Calculated properties

We ran HSE06 on Ba4Sc2Hf2O11 [C2] and found that its calculated least direct gap is 4.38 eV.
When Sr7SnN6 [No. 60] is calculated with HSE06, the calculated least direct gap is 1.99 eV and the calculated band gap with spin-orbit coupling is 1.95 eV.
We ran HSE06 on Ca3PoO6 [No. 148] and found that its calculated least direct gap is 3.56 eV and its calculated band gap with spin-orbit coupling is 3.27 eV.
When P20S3 [No. 7] is calculated with HSE06, the calculated least direct gap is 1.27 eV.
When CaY2ZrS6 [No. 12] is calculated with r2SCAN+rVV10, the calculated least direct gap is 2.25 eV.
Experimentally, Al0.5Ga1.5O3 (alloy, monoclinic beta, C2/m) has a band gap of 5.15 eV (film, XPS energy loss onset). When Ga3AlO6 [Cm] is calculated with HSE06, the calculated least direct gap is 4.65 eV, the calculated band gap with spin-orbit coupling is 4.61 eV, the density is 5.41 g/cm³ and the energy above competing phases is 5 meV/atom.
When Ba9As2Se6 [No. 63] is calculated with HSE06, the calculated least direct gap is 1.63 eV and the calculated band gap with spin-orbit coupling is 1.61 eV.
When SiB2O5 [No. 19] is calculated with HSE06, the calculated least direct gap is 8.93 eV.